{"formula": "ScHf4Rh5", "sg": "P4/mmm", "xc": "PBEsol", "bulk modulus [GPa]": 179}
{"formula": "NiSrGe2", "sg": "Cmmm, no. 65", "xc": "HSEsol", "calculated band gap [eV]": 0.00}
{"formula": "SnAl4Au3Y2", "sg": "P-4m2, no. 115", "case": "neutral aluminum-on-yttrium antisite, 40-atom supercell, referenced to the pure elements", "xc": "optB88-vdW", "remark": "doubtful: it includes the strain energy of another functional's geometry", "formation energy [eV]": 3.29}
{"formula": "MoUC2", "sg": "Pnma, no. 62", "case": "(100)-oriented surface, 11.2 Å thick film", "xc": "SCAN+rVV10", "density of states within about 0.2 eV of the Fermi level [states/eV per atom]": 1.175}
{"formula": "ordered W0.25Mo0.75S0.5Te1.5", "sg": "Pm, no. 6", "case": "niobium dopant on a molybdenum site (site 3 of 3), site fraction 1/6", "xc": "HSE12s", "density of states within about 0.4 eV of the Fermi level [states/eV per atom]": 0.198}
{"formula": "YTaN2O", "sg": "Ima2", "xc": "MACE-MPA-0 (machine-learned potential)", "formation energy [eV/atom]": -1.98}
{"formula": "In2S3", "sg": "Cc", "xc": "TPSS", "formation energy [eV/atom]": -0.56, "lab value": "In2S3 (I41/amd): formation enthalpy = -360 kJ/mol (298 K, thermochemical tables)"}
{"formula": "Cu2Ni3", "sg": "R-3m, no. 166", "case": "(10-11)-oriented surface, 4.3 Å thick film", "xc": "PBEsol", "density of states within about 0.2 eV of the Fermi level [states/eV per atom]": 1.339, "spin polarisation near the Fermi level [%]": -73.57, "largest spin moment on one atom [μB]": 0.735}
{"formula": "AlNiSc", "sg": "P31m, no. 157", "xc": "HSEsol", "density of states within about 0.4 eV of the Fermi level [states/eV per atom]": 0.519}
{"formula": "Ti2CoSe4", "sg": "C2/m, no. 12", "xc": "r2SCAN", "remark": "doubtful", "volume [Å³/atom]": 19.1}
{"formula": "Ga2Al3InPAs5", "sg": "Cm, no. 8", "xc": "GFN1-xTB (tight binding)", "volume [Å³/atom]": 22.8}
{"formula": "Au3LiNa2", "sg": "P63/mmc, no. 194", "case": "magnesium dopant on a sodium site, site fraction 1/12", "xc": "HSE06", "density of states within about 0.4 eV of the Fermi level [states/eV per atom]": 0.230}
{"formula": "NiCo5", "sg": "Pm, no. 6", "xc": "PBEsol", "remark": "doubtful: it relaxed to a cell whose proportions differ from the given one's by over 8%", "density of states within about 0.4 eV of the Fermi level [states/eV per atom]": 0.972, "spin polarisation near the Fermi level [%]": -51.26, "largest spin moment on one atom [μB]": 1.611}
{"formula": "Sc2Ir5P2", "sg": "P4/mmm", "case": "Pt substituting for Ir (14-fold site), 1 in 20", "xc": "PBEsol", "substitution energy [eV]": -0.72}
{"formula": "AuNi", "sg": "P4/nmm, no. 129", "xc": "PBEsol+SOC", "remark": "doubtful: the k-mesh, or the interpolation on it, may be too coarse", "largest spin moment on one atom [μB]": 0.441}
{"formula": "PdPt4Ru", "sg": "P4/mmm, no. 123", "case": "(110)-oriented surface, 5.8 Å thick film", "xc": "optB88-vdW", "work function [eV]": 5.69}
{"formula": "ZnCuPd3", "sg": "Cmcm, no. 63", "case": "(001)-oriented surface, 8.1 Å thick film", "xc": "PBEsol", "surface energy [J/m2]": 1.76}
{"formula": "VMo3SeTe7", "sg": "P3m1, no. 156", "case": "iodine dopant on a tellurium site (site 6 of 7), site fraction 1/21", "xc": "r2SCAN", "remark": "doubtful: it includes the strain energy of another functional's geometry", "substitution energy [eV]": 0.03}
{"formula": "Ta5WMo4", "sg": "P4/mmm", "case": "(110) surface, 4.5 Å film", "xc": "HSE06", "calculated band gap [eV]": 0.00}
{"formula": "CuRuNb", "sg": "I4mm, no. 107", "case": "(110)-oriented surface, 9.1 Å thick film", "xc": "HISS", "remark": "doubtful: it includes the strain energy of another functional's geometry", "surface energy [J/m2]": 2.57}
{"formula": "Hf4PtSe6Te4", "sg": "P3m1", "case": "neutral Pt-on-Se antisite (site 4 of 6), 45-atom cell, from the pure elements", "xc": "rVV10", "formation energy [eV]": 1.55}
{"formula": "PtFr2Cl6", "sg": "Fm-3m, no. 225", "case": "sulfur dopant on a chlorine site, site fraction 1/24", "xc": "HSE03", "remark": "doubtful", "calculated widest gap near the Fermi level [eV]": 1.554}
{"formula": "marrite (PbAgAsS3)", "case": "iodine dopant on a sulfur site (3-fold site), site fraction 1/12", "xc": "HSE06", "remark": "doubtful", "calculated widest gap near the Fermi level [eV]": 1.415}
{"formula": "Mo6Nb5Ta", "sg": "Immm, no. 71", "case": "(001)-oriented surface, 20.3 Å thick film", "xc": "HSE06", "density of states within about 0.2 eV of the Fermi level [states/eV per atom]": 0.627}
{"formula": "KTlCu2Cl4", "sg": "I222", "case": "(010) surface, 14.7 Å film", "xc": "PBEsol", "electron affinity [eV]": 3.19}
{"formula": "Mo2Ta3", "sg": "I4/mmm, no. 139", "case": "(110)-oriented surface, 6.8 Å thick film", "xc": "N12", "remark": "doubtful: it includes the strain energy of another functional's geometry", "surface energy [J/m2]": 2.99}
{"formula": "AlSr2GeP", "sg": "P21/m, no. 11", "case": "(010)-oriented surface, 16.9 Å thick film", "xc": "HSE06", "calculated smallest direct gap [eV]": 0.815}
{"formula": "PtIr2Co3Ti2", "sg": "C2/m, no. 12", "xc": "LDA (VWN)", "remark": "doubtful: it includes the strain energy of another functional's geometry", "energy of mixing from Ti2Co3Ir3 and Ti2Co3Pt3 in the R-3m structure [meV/atom]": -12.13}
{"formula": "Sc3LaO6", "sg": "R3, no. 146", "case": "neutral scandium vacancy (site 1 of 3), 40-atom supercell, referenced to the pure elements", "xc": "PBEsol", "formation energy [eV]": 13.32}
{"formula": "SnZnTi2", "sg": "P4/mmm, no. 123", "case": "aluminum dopant on a tin site, site fraction 1/8", "xc": "LDA", "remark": "doubtful: it includes the strain energy of another functional's geometry", "substitution energy [eV]": -0.12}
{"formula": "Li2SO4", "sg": "Cmcm", "xc": "HSE06", "lattice constant a [Å]": 5.542, "lattice constant b [Å]": 8.154, "lattice constant c [Å]": 6.096}
{"formula": "AlPtRhMg", "sg": "F-43m, no. 216", "case": "copper dopant on a rhodium site, site fraction 1/8", "xc": "r2SCAN+SOC", "density of states within about 0.4 eV of the Fermi level [states/eV per atom]": 0.364}